chalcopyrite CuBSe2 (I-42d), -4.5% biaxial strain in the (100) plane
functional: vdW-DF-cx
lowest optical phonon at the zone centre (negative if imaginary): 12.06 cm⁻¹

AgSrP (P-6m2)
functional: PET-OMAD-S (machine-learned potential)
formation energy: -0.8 eV/atom

YInAl2N4 (I-4)
functional: LDA
lowest optical phonon at the zone centre (negative if imaginary): 163.8 cm⁻¹

Ge4C (R3m)
functional: r2SCAN
lattice constant a: 3.721 Å
lattice constant c: 46.07 Å
density: 5.457 g/cm³
mean distance to the nearest neighbour: 2.183 Å
shortest distance from Ge to its first shell of neighbours: 1.988 Å
longest distance from Ge to its first shell of neighbours: 2.451 Å

W3MoS5Se3 (P3m1), +1.6% uniaxial strain along [11-20]
functional: GFN1-xTB (tight binding)
remark: doubtful: it relaxed to a cell whose proportions differ from the given one's by over 8%
energy relative to the unstrained cell: 2.392 meV/atom
uniaxial stress, positive in tension: 2.623 GPa

R-Nb2O5 (C2/m), -1% uniaxial strain along [010]
functional: LDA
volume: 14 Å³/atom
expt.: unstrained Nb2O5 (C2/m): volume = 14.64 Å³/atom (diffraction)

BiAgBaSeS2 (Pm)
functional: r2SCAN
highest zone-centre vibration of the computed cell: 241.5 cm⁻¹
energy of mixing from BaAgBiSe3 and BaAgBiS3 in the P21/m structure: 11.77 meV/atom

W3PN2 (R32)
functional: vdW-DF3-opt2
density of states within about 0.4 eV of the Fermi level: 0.566 states/eV per atom

Al3AuCu2Zr3 (P-62m)
functional: PET-MAD-S 1.6 (machine-learned potential)
bulk modulus: 127 GPa

La2Ge2S (R-3m)
functional: r²SCAN+SOC
density of states within about 0.2 eV of the Fermi level: 0.333 states/eV per atom

AuPd2Sn (P3m1)
functional: PET-OMat-S (machine-learned potential)
elastic constant C44: 22.92 GPa
Poisson's ratio (Hill average): 0.459
longitudinal speed of sound in a polycrystal: 2.973 km/s
transverse speed of sound in a polycrystal: 0.819 km/s
elastic Debye temperature: 105.0 K

Rb2InScS4 (P2/m)
functional: PBEsol
mean electron effective mass: 0.41 m_e

zinc-blende SiGe, +1.5% uniaxial strain along [110]
functional: r2SCAN
lowest optical phonon at the zone centre (negative if imaginary): 407.7 cm⁻¹

TiTlAuAg2Se4 (P-42m)
functional: HSE12
calculated smallest direct gap: 2.782 eV
hole mass (harmonic mean over directions): 0.552 m_e
shear modulus (Hill average): 5.26 GPa
Young's modulus (Hill average): 14.99 GPa
elastic constant C11: 49.11 GPa
elastic constant C12: 24.69 GPa

AgYNa2I5Br (P1)
functional: r2SCAN
formation energy: -1.5 eV/atom

CuGeSbTe (R3m)
functional: SevenNet-0 (machine-learned potential)
bulk modulus: 47 GPa

CsClF6 (R-3m), +2% uniaxial strain along [11-20]
functional: r2SCAN
remark: doubtful: two programs disagree under PBEsol
lattice constant a: 5.721 Å
lattice constant c: 15.06 Å

AlMoNbTi (P4mm), +3.6% shear strain between [001] and [110]
functional: PBEsol
lowest optical phonon at the zone centre (negative if imaginary): 155.8 cm⁻¹

SnIn2SrO6 (R3)
functional: HSE06
volume: 14 Å³/atom

Pb4Sr2Te5S (C2/m)
functional: MACE-MPA-0 (machine-learned potential)
shear modulus (Hill average): 20.46 GPa
Young's modulus (Hill average): 51.83 GPa
Poisson's ratio (Hill average): 0.267
longitudinal speed of sound in a polycrystal: 3.108 km/s
transverse speed of sound in a polycrystal: 1.753 km/s
elastic Debye temperature: 177.8 K

CdMg3O4 (Cmmm)
functional: HSE06+BSE
refractive index at 589 nm with excitons: 1.971

HgPbS2 (P2_1/m), on the lattice of PbSnS2
functional: HLE16
calculated band gap: 1.2 eV

V2MgO6 (C2/m), at 16 GPa
functional: TM
calculated band gap: 2.5 eV

SnNiTe2 (R-3m)
functional: HSE06
density of states within about 0.2 eV of the Fermi level: 0.580 states/eV per atom
mean Fermi velocity: 7.712 10⁵ m/s